DFT results

[an optimally tuned hybrid with spin-orbit coupling] Bi3(TeO6)(BO3) (P63), on the r2SCAN structure: calculated band gap = 4.0 eV
[revTPSS] defect stannite HgIn2Te4: calculated band gap = 0.6 eV [measured: band gap 0.9 eV (defect stannite, single crystal, 300 K, direct, E perpendicular to c, electroreflectance)]
[PBE0] CeRu4P12 (Im-3), on the r2SCAN structure: calculated band gap = 0.8 eV [measured: optical gap 0.2 eV (filled skutterudite, optical)]
[r2SCAN meta-GGA] monoclinic CdSiO3 (cadmium metasilicate) (P2_1/c, No. 14): calculated band gap = 3.3 eV [measured: band gap 5.1 eV (powder, 10 K, synchrotron UV-VUV luminescence excitation edge)]